{"compound": "C6Br6", "space_group": "P21/c", "method": "r2SCAN+D3(BJ)-ATM", "volume [Å³/atom]": 22.0}
{"compound": "monoclinic ordered Ge1.25Si1.75C", "space_group": "Pm, No. 6", "method": "PBEsol", "volume [Å³/atom]": 15.5}
{"compound": "monoclinic gallium(II) telluride", "space_group": "C2/m, No. 12", "method": "PBEsol+D3(BJ)", "volume [Å³/atom]": 27.9, "observed": "volume 29.94 Å³/atom (diffraction)"}
{"compound": "tetragonal CsCoC4O4", "space_group": "I-4, No. 82", "system": "-1% biaxial strain in the (001) plane", "method": "PBEsol", "volume [Å³/atom]": 18.6}
{"compound": "orthorhombic ZrPdSi", "space_group": "Pnma, No. 62", "system": "+3% biaxial strain in the (001) plane", "method": "HISS", "volume [Å³/atom]": 16.9}
{"compound": "triclinic C18H10F2N2O4", "space_group": "P-1, No. 2", "system": "at 1 GPa", "method": "r2SCAN+rVV10", "volume [Å³/atom]": 9.3, "observed": "C18H10F2N2O4 (P-1) at ambient pressure: volume 10.92 Å³/atom (293 K, diffraction)"}
{"compound": "orthorhombic Sr2PbSb2", "space_group": "Cmc21, No. 36", "method": "r2SCAN", "volume [Å³/atom]": 35.8}
{"compound": "cubic CoPt7", "space_group": "Fm-3m, No. 225", "system": "+1% biaxial strain in the (001) plane", "method": "HISS", "remark": "doubtful", "volume [Å³/atom]": 15.0}
{"compound": "triclinic C20H10N2", "space_group": "P-1, No. 2", "system": "at 4.5 GPa", "method": "HSE06+D3(BJ)", "volume [Å³/atom]": 8.3, "observed": "C20H10N2 (P-1) at ambient pressure: volume 10.24 Å³/atom (100 K, diffraction)"}
{"compound": "Cu2ZnSiS4", "space_group": "Pmn21", "system": "+4.5% uniaxial strain along [010]", "method": "PBEsol", "volume [Å³/atom]": 18.0, "observed": "unstrained Cu2ZnSiS4 (Pmn21): volume 18.26 Å³/atom (296 K, diffraction)"}
{"compound": "rhombohedral Ga4In3N7", "space_group": "R3m, No. 160", "method": "r2SCAN", "volume [Å³/atom]": 13.1}
{"compound": "tetragonal Ba2Ag4CuGe3", "space_group": "P-4m2, No. 115", "method": "PBEsol", "volume [Å³/atom]": 21.9}
{"compound": "TaCu3", "space_group": "P63/mmc", "method": "r2SCAN", "volume [Å³/atom]": 13.2}
{"compound": "tetragonal ordered Sn0.2Si0.8", "space_group": "I-4m2, No. 119", "method": "PBEsol", "volume [Å³/atom]": 22.6}
{"compound": "tetragonal Ni3Pt4Cu", "space_group": "P4/mmm, No. 123", "system": "+1% uniaxial strain along [001]", "method": "HSE06", "remark": "doubtful", "volume [Å³/atom]": 13.6}
{"compound": "tetragonal phosphorus(V) fluoride (PF5)", "space_group": "P4/n, No. 85", "method": "r2SCAN+D3(BJ)", "volume [Å³/atom]": 12.1}
{"compound": "trigonal LaLiCdAs2", "space_group": "P3m1, No. 156", "method": "HSE06", "volume [Å³/atom]": 24.0}
{"compound": "tetragonal Cu2ZnO4", "space_group": "I41/a, No. 88", "method": "PET-MAD-S 1.6 (machine-learned potential)", "volume [Å³/atom]": 9.7}
{"compound": "hexagonal TiMo2TaO8", "space_group": "P-6m2, No. 187", "method": "rev-vdW-DF2", "volume [Å³/atom]": 11.7}
{"compound": "tetragonal ScRhSnAl4", "space_group": "P4/mmm, No. 123", "system": "-1% biaxial strain in the (100) plane", "method": "HISS", "volume [Å³/atom]": 17.4}
{"compound": "tetragonal FePt2Cd", "space_group": "P4/mmm, No. 123", "method": "PBEsol", "volume [Å³/atom]": 15.1}
{"compound": "monoclinic K2Sn2O5", "space_group": "C2/m, No. 12", "method": "MACE-MPA-0 (machine-learned potential)", "volume [Å³/atom]": 19.0}
{"compound": "tetragonal CoNiAgAl3", "space_group": "P4mm, No. 99", "method": "PET-OMat-S (machine-learned potential)", "volume [Å³/atom]": 13.4}
{"compound": "orthorhombic NbV2Ge2Si4", "space_group": "Fmm2, No. 42", "method": "HSE06", "volume [Å³/atom]": 13.8}